SnSiGe₂ [P3m1]
functional: DFT-PBE
electronic DOS g(E_F): 0.070 states/eV per atom

MnRu [Pm3̄m]
functional: r2SCAN+rVV10
calculated bandgap: 0.00 eV

Cs₂PtC₂ [P3̄m1]
functional: AM05
remark: without LO-TO splitting
highest optical phonon frequency at Γ: 1787 1/cm
measured: highest zone-centre phonon = 1835 cm⁻¹ (powder, Raman)

CdMnO₂ [R3̄m], pressure: 15 GPa
functional: DFT-r2SCAN
maximum local spin moment: 4.479 μB